Computed values

We ran WC on CoSi₂ [P4/mmm, #123] and found that its volume is 12.4 Å³/atom. In experiments on CoSi2 (Fm-3m), the volume is 12.87 Å³/atom (diffraction). When AgAl₃Ni₂ [Cmmm, #65] is calculated with DFT (PBEsol), the volume is 13.1 Å³/atom. When LuZr2N3 [P-3m1] is calculated with PET-OMat-S (machine-learned potential), the volume is 12.5 Å³/atom. When Ba₃Lu₂O₆ [I4/mmm, #139] is calculated with r2SCAN-L, the volume is 18.0 Å³/atom. We ran PBE0 on ferruccite (NaBF4) [Cmcm] (at 1.5 GPa) and found that its volume is 11.6 Å³/atom. In the lab, NaBF4 (Cmcm) at ambient pressure shows a volume of 12.11 Å³/atom (diffraction). When C₅N₄ [R3c, #161] (under 1.5 GPa) is calculated with r2SCAN+D4, the volume is 12.8 Å³/atom. We ran PET-MAD-S 1.6 (machine-learned potential) on Ag₂GeS₄Zn [I4̄2m, #121] and found that its volume is 21.5 Å³/atom. We ran DFT-LDA on GeMg₃Se₈Zn₃ [C2/m, #12] and found that its volume is 20.1 Å³/atom. We ran MACE-MPA-0 (machine-learned potential) on As₂Cr [P6₃/mmc, #194] (remark: doubtful: it relaxed to a cell whose proportions differ from the given one's by over 8%) and found that its volume is 16.5 Å³/atom. We ran DFT-LDA on Ca₄MgSTe₄ [Immm, #71] and found that its volume is 27.8 Å³/atom. We ran r2SCAN meta-GGA on CaO₄Y₂ [Fd3̄m, #227] and found that its volume is 15.8 Å³/atom. When Cd3Zn3S2Se4 [P3m1] (+1.6% uniaxial strain along [1-100]) is calculated with r2SCAN meta-GGA, the volume is 24.7 Å³/atom.